We ran r2SCAN on Ti2NbGe2Si4 (space group C222) and found that its N(E) within ~0.2 eV of E_F is 0.293 states/eV per atom. When tetragonal Si2Ti3 (space group No. 127) is calculated with BEEF-vdW, the N(E) within ~0.2 eV of E_F is 0.877 states/eV per atom. When V3Nb3Pt2 (space group R32) (on the lattice of Ta3Nb3Pt2) is calculated with LAK, the N(E) within ~0.2 eV of E_F is 0.821 states/eV per atom, the spin polarisation in the vicinity of the Fermi level is 31.11 % and the maximum atom-resolved spin moment is 1.377 Bohr magnetons. When TaMoAu2 (space group Cmmm) (on the lattice of TaMoIr2) is calculated with AM05, the N(E) within ~0.2 eV of E_F is 0.916 states/eV per atom and the mean Fermi velocity ⟨v_F⟩ is 3.637 10⁵ m/s. When tetragonal CNNb2 (space group No. 141) is calculated with BEEF-vdW, the N(E) within ~0.2 eV of E_F is 0.462 states/eV per atom. We ran SG4 on ScZrRh2 (space group Fm-3m) and found that its N(E) within ~0.2 eV of E_F is 0.786 states/eV per atom, its mean Fermi velocity ⟨v_F⟩ is 4.239 10⁵ m/s, its polarization-averaged intraband plasma energy is 5.503 eV and its direction-averaged ρλ is 8.385 10⁻¹⁶ Ω m². We ran HSE06+D3(BJ) on trigonal Pt2Se3Te3Ti (space group No. 156) (on the lattice of HfPt2Se3Te3) and found that its N(E) within ~0.2 eV of E_F is 0.183 states/eV per atom. We ran AM05 on L12 Pd3Ti (space group No. 221) (+1.5% biaxial strain in the (111) plane) (remark: doubtful: the average over energy may be far from the value at the Fermi level itself, and can even change the other way) and found that its N(E) within ~0.2 eV of E_F is 0.615 states/eV per atom. When InCu2Sn4 (space group R-3m) (+2% biaxial strain in the (11-20) plane) is calculated with r2SCAN, the N(E) within ~0.2 eV of E_F is 0.382 states/eV per atom, the ΔE vs. the undeformed cell is 4.440 meV per atom and the avg. in-plane stress (+ = tension) is 1.577 GPa. When tetragonal AlAsBiP (space group No. 115) is calculated with r2SCAN, the N(E) within ~0.2 eV of E_F is 0.148 states/eV per atom. We ran r2SCAN on Ag2SnTe3 (space group Imm2) and found that its N(E) within ~0.2 eV of E_F is 0.108 states/eV per atom. We ran WC on tetragonal manganese aluminum (MnAl) (space group No. 123) (at 10 GPa) and found that its N(E) within ~0.2 eV of E_F is 0.973 states/eV per atom, its mean Fermi velocity ⟨v_F⟩ is 2.897 10⁵ m/s, its spin polarisation in the vicinity of the Fermi level is -82.12 % and its maximum atom-resolved spin moment is 1.744 Bohr magnetons. In the lab, MnAl (τ, P4/mmm) at ambient pressure shows an ordered moment of 1.94 μB (for Mn). When rhombohedral Al2In2PSb3 (space group No. 160) (-3% biaxial strain in the (0001) plane) is calculated with PBEsol, the N(E) within ~0.2 eV of E_F is 0.095 states/eV per atom, the ΔE vs. the undeformed cell is 17.96 meV per atom and the avg. in-plane stress (+ = tension) is -3.344 GPa. We ran rVV10 on 3R-TaSe2 (space group R3m) (at 6 GPa) and found that its N(E) within ~0.2 eV of E_F is 0.801 states/eV per atom and its mean Fermi velocity ⟨v_F⟩ is 2.810 10⁵ m/s. When tetragonal CoInPt2 (space group No. 123) is calculated with r2SCAN, the N(E) within ~0.2 eV of E_F is 0.555 states/eV per atom, the mean Fermi velocity ⟨v_F⟩ is 3.458 10⁵ m/s, the spin polarisation in the vicinity of the Fermi level is -54.36 % and the maximum atom-resolved spin moment is 2.118 Bohr magnetons. We ran PBEsol on orthorhombic NbW2 (space group No. 65) (on the lattice of W2Mo) and found that its N(E) within ~0.2 eV of E_F is 0.427 states/eV per atom, its polarization-averaged intraband plasma energy is 7.976 eV and its direction-averaged ρλ is 7.521 10⁻¹⁶ Ω m². We ran LDA on orthorhombic C4VW3 (space group No. 25) and found that its N(E) within ~0.2 eV of E_F is 0.444 states/eV per atom. When tetragonal Ge3RhSr (space group No. 107) (at 5 GPa) is calculated with PBEsol, the N(E) within ~0.2 eV of E_F is 0.331 states/eV per atom. When tetragonal C3Hf2Ta2 (space group No. 139) is calculated with HSE06, the N(E) within ~0.2 eV of E_F is 0.432 states/eV per atom. When tetragonal Mg2NiSc2 (space group No. 139) (-2% biaxial strain in the (001) plane) is calculated with rSCAN, the N(E) within ~0.2 eV of E_F is 0.525 states/eV per atom. We ran PBEsol on rhombohedral SiSn7 (space group No. 160) and found that its N(E) within ~0.2 eV of E_F is 0.080 states/eV per atom. When tetragonal AlInLaSr (space group No. 99) is calculated with optB88-vdW, the N(E) within ~0.2 eV of E_F is 0.702 states/eV per atom. We ran LAK on tetragonal Mo3Ta2W (space group No. 123) and found that its N(E) within ~0.2 eV of E_F is 0.462 states/eV per atom. When tetragonal HfNi2Si2 (space group No. 139) (at 20 GPa) is calculated with r2SCAN, the N(E) within ~0.2 eV of E_F is 0.493 states/eV per atom. When tetragonal CdCoOS (space group No. 129) is calculated with HSE06, the N(E) within ~0.2 eV of E_F is 0.131 states/eV per atom, the spin polarisation in the vicinity of the Fermi level is 42.26 % and the maximum atom-resolved spin moment is 2.569 Bohr magnetons. When rhombohedral Ag3Pd2 (space group No. 166) is calculated with HISS, the N(E) within ~0.2 eV of E_F is 0.230 states/eV per atom. When beta-ErH2 (space group Fm-3m) is calculated with PBEsol+SOC, the N(E) within ~0.2 eV of E_F is 1.862 states/eV per atom, the maximum atom-resolved spin moment is 2.387 Bohr magnetons and the largest single-atom μ_orb (magnitude) is 3.395 Bohr magnetons. As measured, it has an ordered moment of 2.75 μB (powder, for Er, 166Er Mössbauer hyperfine field). We ran LDA on tetragonal CaCu2GeTi (space group No. 119) and found that its N(E) within ~0.2 eV of E_F is 0.510 states/eV per atom. When orthorhombic Al3SbTe2 (space group No. 71) is calculated with r2SCAN+D3(BJ)+SOC, the N(E) within ~0.2 eV of E_F is 0.274 states/eV per atom. We ran WC on AlSc2In (space group Pmmm) (on the lattice of MgSc2In) and found that its N(E) within ~0.2 eV of E_F is 0.928 states/eV per atom and its mean Fermi velocity ⟨v_F⟩ is 2.626 10⁵ m/s. We ran HSE06 on trigonal Al2CaMgZn2 (space group No. 164) and found that its N(E) within ~0.2 eV of E_F is 0.296 states/eV per atom. We ran vdW-DF3-opt2 on TiRh5 (space group Cmmm) (at 15 GPa) and found that its N(E) within ~0.2 eV of E_F is 1.017 states/eV per atom.